With AM05+U, we obtain for 15R-zinc monosulfide (-0.8% isotropic strain within the (0001) plane) an average volume per atom of 18.7 Å³ per atom. Experimentally, unstrained ZnS (15-layer polytype, R3m) has a volume of 19.85 Å³/atom (diffraction).
With PET-OMAD-S+D3(BJ) (machine-learned potential), we obtain for trigonal InGa$_7$Se$_6$S$_2$ (space group #156) (at p = 1.5 GPa) an average volume per atom of 21.9 Å³ per atom.